{"compound": "CSe2", "space_group": "P4_2/mnm", "method": "r2SCAN+D3(BJ)", "average volume per atom [Å³ per atom]": 31}
{"compound": "CaIrO3-type Al2O3", "space_group": "Cmcm", "method": "MACE-MPA-0 (machine-learned potential)", "average volume per atom [Å³ per atom]": 8, "lab value": "Al2O3 (R-3c): volume 8.50 Å³/atom (diffraction)"}
{"compound": "GeSe", "space_group": "P6_3/mmc", "system": "(10-10) plane strained biaxially by -1.2%", "method": "LDA", "average volume per atom [Å³ per atom]": 21, "lab value": "unstrained GeSe (Pnma): volume 22.57 Å³/atom (diffraction)"}
{"compound": "ordered CdSe0.2Te0.8", "space_group": "I-4", "system": "[110], [001] shear strain component = +2.25%", "method": "bond-order (force field)", "energy relative to the unstrained structure [meV per atom]": 1.107, "shearing stress (τ) [GPa]": 0.457}
{"compound": "alpha-Co", "space_group": "P6_3/mmc", "system": "uniaxial ε_[1-100] = -2.4%, ε_⊥ = 0", "method": "HSE06", "D(E) averaged from about 0.2 eV below to about 0.2 eV above E_F [states/eV per atom]": 0.505, "spin polarization around the Fermi energy [%]": -62.75, "largest local magnetic moment (spin contribution) [μ_B]": 2.038, "lab value": "unstrained Co (P63/mmc): ordered moment 1.71 μB (powder, for Co)"}
{"compound": "Ca2Ga3LaPdPt2", "space_group": "Amm2", "method": "SG4", "average volume per atom [Å³ per atom]": 20}
{"compound": "As4IrRh3Zr4", "space_group": "P-43m", "method": "rSCAN", "hole effective mass (harmonic mean over directions) [m₀]": 0.323}
{"compound": "MgCd2Sc6Pb3", "space_group": "C2/m", "method": "mBEEF", "ΔH_f [eV per atom]": -0.4}